## cubic scandium(III) nitride
r²SCAN results
theoretical bandgap: 0.3 eV
lab value: band gap 0.9 eV

## LaAl<sub>2</sub> (lanthanum dialuminide) (Fd-3m), cell parameters taken from CaAl<sub>2</sub>
LDA results
density of states within about 0.2 eV of the Fermi energy: 0.608 states/eV per atom

## ScInGaN<sub>3</sub> (P3m1)
HSE06 results
theoretical min. direct gap: 3.012 eV

## NaSbF<sub>6</sub> (sodium antimony hexafluoride) (Fm-3m), [111] axis strained uniaxially by +1.5%
TPSS results
strain energy per atom: 0.013 meV per atom
uniaxial stress (tension positive): 0.194 GPa

## rock-salt potassium fluoride, biaxially strained by +2% in the (001) plane
GW (G0W0@LDA) results
theoretical bandgap: 10.0 eV
lab value: unstrained KF (rocksalt, Fm-3m): band gap 10.7 eV

## ordered Ti<sub>0.5</sub>Hf<sub>0.5</sub>Si<sub>0.5</sub>Ge<sub>0.5</sub> (Cmm2)
PBEsol results
lowest ω<sub>opt</sub>(Γ) (< 0 if imaginary): 28.06 1/cm

## AgGaSn (R3m)
r²SCAN results
crystallographic density D<sub>x</sub>: 7.718 g cm⁻³
mean nearest-neighbor separation: 2.803 Å
lattice constant a: 3.391 Å
unit-cell parameter c: 19.21 Å
mean distance d<sub>avg</sub> of the 12 nearest atoms from the Ga site: 3.118 Å

## MoNiAl<sub>2</sub> (Fm-3m)
PBEsol results
remark: without LO-TO splitting
ω<sub>max</sub>(Γ): 328 1/cm

## hexagonal diamond elemental silicon, at p = 2 GPa
PBE results
atomic volume: 20 Å3/atom
lab value: Si (Fd-3m) at ambient pressure: volume 20.02 Å³/atom (298 K, diffraction)

## B1 yttrium monoarsenide
PBEsol results
atomic volume: 24 Å3/atom
lab value: volume 24.21 Å³/atom (diffraction)

## GaBPSb (P3m1)
PBEsol results
v<sub>t</sub> (polycrystal): 3.578 km s⁻¹
elastic-constant Debye temperature T<sub>D</sub>: 441.9 K

## Cu (copper), biaxially strained by -1.5% in the (001) plane
GFN1-xTB (tight binding) results
strain energy per atom: 0.821 meV per atom
mean in-plane normal stress in the tension-positive convention: -0.737 GPa

## ordered Ga<sub>0.25</sub>Al<sub>0.75</sub>Sb<sub>0.5</sub>As<sub>0.5</sub> (P-4m2)
PET-OMat-S (machine-learned potential) results
bulk modulus B: 56 GPa

## TiMo2 (P-3m1)
r²SCAN results
atomic volume: 16 Å3/atom

## rock-salt cadmium monoxide, under uniaxial strain of +2.4% in the [111] direction, other dimensions fixed
PBEsol results
theoretical bandgap: 0.0 eV
lab value: unstrained CdO (Fm-3m): optical gap 2.3 eV

## cubic Laves phase yttrium dialuminide
optB88-vdW results
atomic volume: 20 Å3/atom